BaGaSiH (P3m1): calculated and measured properties

Volume. Calculations give 20.76 Å³/atom with DFT-r2SCAN, 19.39 Å³/atom with DFT (LDA), 20.46 Å³/atom with r2SCAN+rVV10, 20 Å³/atom with PET-OMAD-S (machine-learned potential), 20.96 Å³/atom with DFT-PBE, 20.7 Å³/atom with DFT-HSE06, 21.62 Å³/atom with LAK, 20.38 Å³/atom with r2SCAN+D3, 19.89 Å³/atom with DFT-PBEsol and 19.68 Å³/atom with PBEsol+D3. Measurements give 21.11 Å³/atom (diffraction).

Lattice constant c. Calculations give 5.088 Å with DFT-PBEsol. Measurements give 5.27 Å (diffraction) and 5.186 Å (powder, diffraction).

Lattice constant a. Calculations give 4.249 Å with DFT-PBEsol. Experiment gives 4.301 Å (diffraction) and 4.293 Å (powder, diffraction).